Task: estimate the MACE-MPA-0 (machine-learned potential) result for Cd₃HgSTe₃ (space group P3m1).
Answer: volume 34 A^3/atom

Task: estimate the r2SCAN meta-GGA result for HfSe (space group P6₃/mmc).
Answer: volume 19 A^3/atom

Q: What does DFT (PBEsol) give for GaZnIr₂ (space group P4/mmm)?
A: The volume is 14 A^3/atom.

Task: estimate the r2SCAN meta-GGA result for Pt₂Mo₃Fe₃ (space group R32) (remark: doubtful: it relaxed to a cell whose proportions differ from the given one's by over 8%).
Answer: volume 14 A^3/atom

Task: estimate the SG4 result for CsRbBr4 (space group C2/m).
Answer: volume 44 A^3/atom

Task: estimate the DFT (PBEsol) result for MgTiPdIn (space group P4mm).
Answer: volume 18 A^3/atom

Measurements on Ti2N (I41/amd) find a volume of 12.58 Å³/atom (diffraction).
Q: What does SOGGA give for Ti₂N (space group R3̄m)?
A: The volume is 12 A^3/atom.

Q: What does r2SCAN meta-GGA give for Y2AgP2O (space group C2/m)?
A: The volume is 19 A^3/atom.

Task: estimate the rSCAN result for Al4P2AsSb (space group Amm2) (-0.75% biaxial strain in the (001) plane).
Answer: volume 23 A^3/atom

Experimentally, CdSe (P63mc) has a volume of 28.05 Å³/atom (diffraction).
Q: What does DFT-LDA give for wurtzite CdSe (space group P6₃mc)?
A: The volume is 27 A^3/atom.

Q: What does r2SCAN meta-GGA give for Al₄BAs₃Bi₂ (space group R3m)?
A: The volume is 25 A^3/atom.

Task: estimate the r2SCAN meta-GGA result for ZrHf3N4 (space group I4/mmm).
Answer: volume 12 A^3/atom